DFT results

Compound, Space group, Case, measured, Theory, Remark, Result
delafossite InCuO2, -, -, -, LAK, -, enthalpy of formation -1.48 eV/atom
CdCl2-type CoCl2, R-3m, -, -, B3LYP, it relaxed far from the starting structure, optical permittivity ε_opt 2.53
C15 Cr2Nb, -, -, volume 14.13 Å³/atom (diffraction), r2SCANh, -, V/N 13.6 Å³ per atom
antimonselite (Sb2Se3), -, -, "refractive index 4.939 (at 800 nm, crystalline state, ellipsometry)", PBEsol, "of the electrons alone, at long wavelengths", refr. index 4.63; Δn 1.19
hexagonal GaPtMn, -, -, "a = 4.328, c = 5.576 Å (diffraction)", r²SCAN, -, lattice parameter along the a axis 4.322 Å; lattice parameter c 5.601 Å
CaF2-type CoSi2, -, -, "formation enthalpy -24.6 kcal/mol, or -0.356 eV/atom (298 K)", r²SCAN, -, enthalpy of formation -0.40 eV/atom
CsCl-type CoTi, -, -, "a = 2.99 Å (A2, probably ordered as B2 type)", optB88-vdW, -, lattice parameter along the a axis 2.970 Å
ZnTm, Pm-3m, -, volume 21.70 Å³/atom (diffraction), revPBE+D3, -, V/N 20.7 Å³ per atom
rhombohedral NbLiO3, R3c, -, "refractive index 2.272 (single crystal, at 700 nm), size of the birefringence 0.09 (single crystal, at 589 nm)", PBE0, "of the electrons alone, at long wavelengths", refr. index 2.12; Δn 0.0681
K2SiO3, P21/c, -, volume 16.80 Å³/atom (diffraction), vdW-DF-cx, -, V/N 16.7 Å³ per atom
rock-salt TmAs, -, -, volume 23.28 Å³/atom (diffraction), HSE06+D3, -, V/N 22.3 Å³ per atom
Cu2CoSnS4, I-42m, -, -, rVV10, -, theoretical band gap Eg 0.06 eV
orthorhombic ZnSb, Pbca, -, "a = 6.205, b = 7.746, c = 8.103 Å (orthorhombic ZnSb, 300 K, powder XRD, on the paper's own axes)", PBE, -, lattice parameter along the a axis 6.279 Å; length of lattice vector b 7.822 Å; lattice parameter c 8.222 Å
CaMg2Bi2, P-3m1, -, "volume 29.57 Å³/atom (173 K, diffraction)", r2SCAN+D3, -, V/N 29.4 Å³ per atom
Mn2CaO4 marokite, -, -, -, PBE+U, -, enthalpy of formation -2.38 eV/atom
CaZn2, Imma, on the r2SCAN structure, -, RPA, -, bulk modulus K 47 GPa